GGA-PBE run on Tl2Cu2SnS4 [Ibam] finished: energy of formation = -0.32 eV per atom
PBE+U run on FeSb2O4 [P42/mbc] finished: energy of formation = -1.59 eV per atom
PBE0 run on NaSb [P21/c] finished: energy of formation = -0.41 eV per atom [measured: formation enthalpy -66.2 kJ/mol (at 298 K)]
SCAN run on Tl2O [R-3m] finished: energy of formation = -0.62 eV per atom [measured: formation enthalpy -179 kJ/mol, or -0.618 eV/atom (298 K)]